DFT results

r2SCAN+rVV10 run on LaRhSe [F-43m] finished: lowest optical phonon frequency at Γ = 72 cm^-1, maximum vibrational wavenumber = 182 cm^-1
DFT-HSE06 run on double perovskite tricalcium tungstate finished: electronic part of the relative permittivity (ε_el) = 3.79, lowest optical phonon frequency at Γ = 77 cm^-1, highest optical phonon frequency for q → 0 including the nonanalytic term = 830 cm^-1, mean infrared-active phonon frequency = 124 cm^-1
DFT (LDA) run on Tl6Si2O7 [R-3] finished: formation energy per atom = -1.7 eV atom⁻¹
r2SCAN+rVV10 run on As3ISn4 [R-3m] finished: crystal density = 6.43 g/cm³, energy of cohesion = 3.17 eV atom⁻¹, N(E_F) = 0.471 per eV per atom
PBEsol, quasi-harmonic to first order run on Na3TbTl4 [I-4m2] finished: direction-averaged linear CTE at 300 K from PBEsol = 25.1 ppm/°C, mode-averaged Grüneisen parameter at 300 K calculated with the PBEsol functional = 1.59, α_V B_T (300 K, PBEsol) = 2.51 MPa/K
DFT-r2SCAN run on Ni3N [P6322] finished: net magnetic moment μ = 0.0 μB/atom
r2SCAN+rVV10 run on SnTaO3F [Pc] finished: formation energy per atom = -2.6 eV atom⁻¹
phonons alone in r2SCAN, at 300 K run on Co2P2Rb [I4/mmm] finished: electron mean free path λ at 300 K (r2SCAN) = 13.2 nm
r2SCAN+rVV10, for the best-conducting or the mean polarisation run on Y4HgTe3 [Cmmm] finished: lowest plasmon resonance energy (max-conductivity or avg. polarization) = 15.23 eV
DFT-PBEsol run on YRu2As2 [I4/mmm] finished: net magnetic moment μ = 0.0 μB/atom
DFT-PBEsol run on Ag2Sc2Tc [I4/mmm] finished: 300 K nanowire resistivity for a square cross section 8 nm on a side = 16.0 micro-ohm cm
r2SCAN+rVV10 run on RhBr3 [C2/m] finished: calculated band-gap energy = 1.4 eV
DFT-r2SCAN run on BaN2Si [Cmce] finished: volume per atom = 15 A^3/atom [lab value: volume = 15.09 Å³/atom (150 K, diffraction)]
a learned potential, quasi-harmonic to first order, on a structure that the potential relaxed and DFT didn't run on B4CdTc [Pbam] finished: average linear thermal expansion coefficient at 300 K (machine-learning potential) = 6.6 ppm/°C, mean linear thermal expansion coefficient from 300 to 1000 K predicted by a machine-learning potential = 8.2 ppm/°C, thermodynamic Grüneisen parameter at 300 K computed with a machine-learned interatomic potential = 1.50, thermal pressure coefficient at 300 K from a machine-learning potential = 4.21 MPa/K, lattice thermal expansion coefficient (1/a)(da/dT) at 300 K with an ML potential = 4.2 ppm/°C, linear thermal expansivity parallel to b at T = 300 K (machine-learned force field) = 8.9 ppm/°C
DD-r2SCANH with spin-orbit coupling run on Ba2O6PbTh [R-3] finished: calculated band-gap energy = 4.2 eV
r2SCAN+rVV10 run on TlCl [I41/amd] finished: volume per atom = 30 A^3/atom [lab value: TlCl (Pm-3m): volume = 29.68 Å³/atom (diffraction)]